* ReSTe (space group #160): r²SCAN+D3(BJ) atomic volume 20.6 Å³/atom [observed: ReSTe (F-43m): volume 21.11 Å³/atom (296 K, diffraction)]